First-principles data

According to PBEsol, LaPtSbO₆ (No. 149) has a mean atomic volume of 13.8 Å3/atom.
At the HSE06 level, Ba₂ZnO₃ (No. 71) shows a calculated VBM–CBM gap of 2.17 eV.
According to optB86b-vdW, CoPt₃ (No. 139) has a net spin moment of 0.67 μB per atom. When Co0.25Pt0.75 (Pm-3m) is measured, the saturation moment per atom is 0.7 μB.
According to HSE06, Sc₃SnTe₂ (No. 71) has a Debye temperature from elastic constants of 301.2 K.
At the DD-r2SCANH level, Sr2RuH6 (Fm-3m) shows a calculated VBM–CBM gap of 4.67 eV.
At the PET-OMat-S+D3(BJ) (machine-learned potential) level, MgCd3HgS5 (R3m) (remark: without LO-TO splitting) shows a maximum zone-center phonon frequency (no LO-TO splitting) of 367 cm⁻¹.
According to PBEsol, Ge6S5Se (P-3m1) has an elastic constant C44 of 74.41 GPa, a Poisson's ratio (Voigt–Reuss–Hill average) of 0.202, a v_L (polycrystal) of 5.415 km s⁻¹, a transverse elastic wave velocity in the polycrystal of 3.309 km s⁻¹ and a Debye temperature from elastic constants of 404.8 K.
At the PET-OMat-S+D3(BJ) (machine-learned potential) level, Sr₂ZnPAs (No. 36) (remark: without LO-TO splitting) shows a maximum zone-center phonon frequency (no LO-TO splitting) of 264 cm⁻¹.